Simulation summary

gadolinium cuprate (Gd2CuO4) (I4/mmm, #139) (based on the r²SCAN + U crystal structure) was studied in r²SCAN+U with independent particles and HSE06's gap, where absorption reaches 1 per μm (remark: by direct transitions alone, 0.98 eV above the indirect gap), where its calculated Eg (optical) equals 3.47 eV. As measured, it has a band gap of 1.41 eV (powder, diffuse reflectance).
Within G0W0 and the Wannier-Mott model, for the lowest exciton, which may be dark or indirect, Ta3N5 (Cmcm) (on the r2SCAN structure) (remark: estimated for the indirect exciton, with the direct one at 2.41 eV, and with the binding by the Wannier–Mott model) is found to have a calculated Eg (optical) of 2.15 eV.
Within r²SCAN+rVV10 with independent particles and HSE06's gap, where absorption reaches 1 per μm, BrCsI2Pb (Pnma, #62) (lattice parameters and atomic positions from r2SCAN+rVV10) is found to have a calculated Eg (optical) of 2.50 eV.
wurtzite magnesium telluride (lattice parameters and atomic positions from r2SCAN+rVV10) was studied in r²SCAN+rVV10 with independent particles and HSE06's gap, where absorption reaches 1 per μm, where its calculated Eg (optical) equals 3.40 eV. As measured, MgTe (P63mc) has a band gap of 3.49 eV (β, wurtzite, direct).
Within r²SCAN+U with independent particles and G0W0's gap, where absorption reaches 1 per μm, RbCoF3 (Pm-3m) (on the r2SCAN+U structure) is found to have a calculated Eg (optical) of 6.93 eV.
Within G0W0 and the Wannier-Mott model, for the lowest exciton, which may be dark or indirect, Ba2In2Se5 (Pbca, #61) (lattice parameters and atomic positions from r2SCAN+rVV10) (remark: with the binding by the Wannier–Mott model) is found to have a calculated Eg (optical) of 2.76 eV.
demicheleite-(Br) (bismuth sulfide bromide) (Pnma, #62) (lattice parameters and atomic positions from r2SCAN+rVV10) was studied in G0W0 and the Wannier-Mott model, for the lowest exciton, which may be dark or indirect (remark: estimated for the indirect exciton, with the direct one at 2.94 eV, and with the binding by the Wannier–Mott model), where its calculated Eg (optical) equals 2.80 eV. When BiSBr (Pnma) is measured, the optical gap is 1.96 eV (optical absorption).
EuGa2Se4 (Fddd, #70) (lattice parameters and atomic positions from r2SCAN+rVV10) was studied in r²SCAN+rVV10 with independent particles and HSE06's gap, where absorption reaches 1 per μm, where its calculated Eg (optical) equals 2.19 eV.
Within r²SCAN+rVV10 with independent particles and HSE06's gap, where absorption reaches 1 per μm, orthorhombic germanium monosulfide (Pnma, #62) (lattice parameters and atomic positions from r2SCAN+rVV10) is found to have a calculated Eg (optical) of 2.37 eV. Experimentally, it has a band gap of 1.7 eV (approximate value).
Within r²SCAN+rVV10 with independent particles and G0W0's gap, where absorption reaches 1 per μm, LiI (Fm-3m) (on the r2SCAN+rVV10 structure) is found to have a calculated Eg (optical) of 6.56 eV. Experiment gives LiI (Fm-3m) a band gap of 6.1 eV (rock salt, mostly low-temperature values).
Within r²SCAN with independent particles and HSE06's gap, where absorption reaches 1 per μm, B3Cd4LuO10 (Cm, #8) (r2SCAN-optimized structure) (remark: by direct transitions alone, 0.90 eV above the indirect gap) is found to have a calculated Eg (optical) of 4.63 eV.
Within r²SCAN+rVV10 with independent particles and G0W0's gap, where absorption reaches 1 per μm, rock salt potassium iodide (lattice parameters and atomic positions from r2SCAN+rVV10) is found to have a calculated Eg (optical) of 6.59 eV. Experiment gives it a band gap of 6.0 eV (rocksalt).
Within r²SCAN with independent particles and HSE06's gap, where absorption reaches 1 per μm, lime (CaO) (r2SCAN-optimized structure) (remark: by direct transitions alone, 0.42 eV above the indirect gap) is found to have a calculated Eg (optical) of 5.73 eV. Measurements on it find a band gap of 7.03 eV.
Within r²SCAN with independent particles and HSE06's gap, where absorption reaches 1 per μm, CuHgO6Se2 (P2_1/c, #14) (r2SCAN-optimized structure) is found to have a calculated Eg (optical) of 3.92 eV.
Within r²SCAN with independent particles and HSE06's gap, where absorption reaches 1 per μm, BiO9SmW2 (Pnma, #62) (r2SCAN-optimized structure) (remark: by direct transitions alone, 0.12 eV above the indirect gap; 4f levels left out) is found to have a calculated Eg (optical) of 4.52 eV.
Within r²SCAN with independent particles and HSE06's gap, where absorption reaches 1 per μm, tetragonal BaTiO3 (P4mm) (on the r2SCAN structure) (remark: by direct transitions alone, 0.46 eV above the indirect gap) is found to have a calculated Eg (optical) of 3.77 eV. As measured, BaTiO3 (P4mm) has a band gap of 3.2 eV (tetragonal).
Y3Ga5O12 (Ia-3d) (on the r2SCAN structure) was studied in G0W0 and the Bethe-Salpeter equation, for the lowest exciton, which may be dark or indirect, where its calculated Eg (optical) equals 5.74 eV. When Y3Ga5O12 (Ia-3d) is measured, the optical gap is 5.93 eV (8 K, host exciton peak).
rutile SnO2 (P42/mnm) (on the r2SCAN structure) was studied in G0W0 and the Wannier-Mott model, for the lowest exciton, which may be dark or indirect (remark: with the binding by the Wannier–Mott model), where its calculated Eg (optical) equals 3.16 eV. When SnO2 (P42/mnm) is measured, the band gap is 3.6 eV (tetragonal).
Within G0W0 and the Bethe-Salpeter equation, for the lowest exciton, which may be dark or indirect, CsO12Se2Ta3 (P-3m1, #164) (r2SCAN-optimized structure) is found to have a calculated Eg (optical) of 3.93 eV.
indium(I) iodide (InI) (Cmcm, #63) (lattice parameters and atomic positions from r2SCAN+rVV10) was studied in G0W0 and the Wannier-Mott model, for the lowest exciton, which may be dark or indirect (remark: estimated for the indirect exciton, with the direct one at 2.05 eV, and with the binding by the Wannier–Mott model), where its calculated Eg (optical) equals 1.90 eV.
chalcopyrite AgGaS2 (I-42d) (on the r2SCAN structure) was studied in r²SCAN with independent particles and HSE06's gap, where absorption reaches 1 per μm, where its calculated Eg (optical) equals 2.38 eV. In the lab, it shows a band gap of 2.7 eV (300 K, thermal gap).
Ba3ClInS4 (I4/mcm, #140) (lattice parameters and atomic positions from r2SCAN+rVV10) was studied in r²SCAN+rVV10 with independent particles and HSE06's gap, where absorption reaches 1 per μm (remark: by direct transitions alone, 0.54 eV above the indirect gap), where its calculated Eg (optical) equals 4.40 eV.
Within r²SCAN with independent particles and HSE06's gap, where absorption reaches 1 per μm, LiGaS2 (Pna21) (on the r2SCAN structure) is found to have a calculated Eg (optical) of 4.31 eV. In the lab, it shows a band gap of 4.15 eV (orthorhombic Pna21, single crystal, optical absorption).
CsCl-type thallium(I) chloride (lattice parameters and atomic positions from r2SCAN+rVV10) was studied in r²SCAN+rVV10 with independent particles and G0W0's gap, where absorption reaches 1 per μm, where its calculated Eg (optical) equals 3.65 eV. In experiments on it, the band gap is 3.22 eV (indirect).